Computed values

wollastonite-type calcium metagermanate, Ca-site Sc (site 3 of 3), 1 in 6; DFT (PBEsol); substitution energy 0.88 eV
fluorite protactinium dioxide; r2SCAN+D4; average DOS within approximately ±0.2 eV of the Fermi level 0.748 states/eV per atom; average electron speed at the Fermi level 2.284 10⁵ m/s
intermetallic CaZn3Ga [I4mm], (100) surface, 6.3 Å film; hybrid DFT (HSE06); average DOS within approximately ±0.2 eV of the Fermi level 0.435 states/eV per atom
intermetallic Ba2PtAl [R3m]; WC (remark: doubtful: it relaxed to a cell whose proportions differ from the given one's by over 8%); average DOS within approximately ±0.2 eV of the Fermi level 0.932 states/eV per atom; average electron speed at the Fermi level 2.946 10⁵ m/s
strontium telluride (SrTe3) [P-421m]; AM05; atomic volume 32.2 Å3/atom
ThCl4 (thorium tetrachloride) [I41/a]; hybrid DFT (HSE06); atomic volume 27.7 Å3/atom; vs experiment: ThCl4 (I41/amd): volume = 26.98 Å³/atom (diffraction)
Cd2Zn2S3Se [R3m], neutral Cd vacancy (site 1 of 2), 32-atom cell; SOGGA (remark: doubtful: the moment doesn't fit the electron count, so bands are partly filled on this k-mesh); computed widest DOS gap near the Fermi level EF 1.125 eV; computed energy gap between occupied and unoccupied states 0.000 eV
In3GaPAs3 [P3m1]; DFT (PBEsol); computed energy gap between occupied and unoccupied states 0.000 eV
intermetallic Hf5Fe4Zn [P4/mmm], (110) surface, 8.8 Å film; hybrid DFT (HSE06); work function φ 4.37 eV
CaNi4Al8 [C2/m], neutral H interstitial, 26-atom cell, from the pure elements; hybrid DFT (HSE06) (remark: doubtful: it includes the strain energy of another functional's geometry); E_f 0.23 eV
intermetallic Fe3Pd5 [P4/mmm], (110) surface, 3.8 Å film; DFT (PBEsol); surface energy 2.08 J/m^2
La2Zn2AlIn [Cm]; DFT (r2SCAN); bulk modulus 56 GPa
hafnium rhodium arsenide (HfRhAs) [Pnma], As-site Si, 1 in 8; r2SCAN+SOC; average DOS within approximately ±0.4 eV of the Fermi level 0.325 states/eV per atom
PdSi3P4 [I-42m], Si-site Ge (site 2 of 2), 1 in 12; DFT (r2SCAN); computed widest DOS gap near the Fermi level EF 0.502 eV; computed energy gap between occupied and unoccupied states 0.502 eV
PbCdSn2S4 [Pm], neutral S vacancy (next to 4 Pb and 2 Sn), 32-atom cell; hybrid DFT (HSE06); computed energy gap between occupied and unoccupied states 0.222 eV
intermetallic Ti2AgAl3 [P3m1], neutral Al antisite on the Ag site, 24-atom cell; AM05; average DOS within approximately ±0.4 eV of the Fermi level 0.716 states/eV per atom
zirconium aluminum boride (ZrAl17B36) [R-3m]; MS2; average DOS within approximately ±0.4 eV of the Fermi level 0.107 states/eV per atom
Ti7GaN2 [Fm-3m], P substituting for N, 1 in 8; hybrid DFT (HSE06) (remark: doubtful: it includes the strain energy of another functional's geometry); substitution energy 3.25 eV
intermetallic Ta3WMn2 [P4/mmm], (101) surface, 11.7 Å film; DFT (PBEsol); work function φ 4.27 eV
intermetallic HfZrAu2 [P4mm]; DFT (r2SCAN); atomic volume 19.6 Å3/atom
β-LFP; WC; largest atomic spin magnetic moment 3.638 μB; vs experiment: LiFePO4 (Pnma): ordered moment = 4.09 μB (for Fe)
Sr2RuPt3Ge4 [P-4m2]; hybrid DFT (HSE06); average DOS within approximately ±0.4 eV of the Fermi level 0.329 states/eV per atom
intermetallic Ni2AuSn2 [P3m1], (11-20) surface, 6.4 Å film; DFT (LDA); work function φ 4.61 eV
NaCdSbS3 [C2/c], (110) surface, 8.5 Å film; DFT (r2SCAN); surface energy 0.38 J/m^2
RaBiO2I [Cmcm], I-site Se, 1 in 8; hybrid DFT (HSE06); computed widest DOS gap near the Fermi level EF 2.167 eV; computed energy gap between occupied and unoccupied states 1.476 eV; net magnetic moment of the simulation cell (spin only) 1 μB
chalcopyrite-type CuPN2, Cu-site Be, 1 in 8; DFT (LDA); computed widest DOS gap near the Fermi level EF 1.455 eV; computed energy gap between occupied and unoccupied states 0.000 eV
filled skutterudite BaFe4Sb12, Fe-site Cr, 1 in 8; DFT (PBEsol); average DOS within approximately ±0.4 eV of the Fermi level 0.703 states/eV per atom; near-EF spin polarization -37.19 %; net magnetic moment of the simulation cell (spin only) 5.645 μB; largest atomic spin magnetic moment 2.627 μB
Pt2AlIn2 [Cm]; HISS; average DOS within approximately ±0.4 eV of the Fermi level 0.179 states/eV per atom
PuBi [Fm-3m], (110) surface, 11.1 Å film; DFT (LDA) (remark: not the ground state); average DOS within approximately ±0.2 eV of the Fermi level 5.726 states/eV per atom; near-EF spin polarization 94.28 %; largest atomic spin magnetic moment 5.299 μB
intermetallic CoNiCuAl2 [P3m1]; hybrid DFT (HSE06); average DOS within approximately ±0.2 eV of the Fermi level 0.353 states/eV per atom
intermetallic Fe3Pt [P63/mmc], (0001) surface, 14.9 Å film; DFT (r2SCAN); average DOS within approximately ±0.2 eV of the Fermi level 0.794 states/eV per atom; near-EF spin polarization -70.45 %; largest atomic spin magnetic moment 3.172 μB
HfSn2S4Se2 [C2/m], nanosheet, 1 layer; rVV10; reciprocal of the direction-averaged inverse hole effective mass 0.228 m_e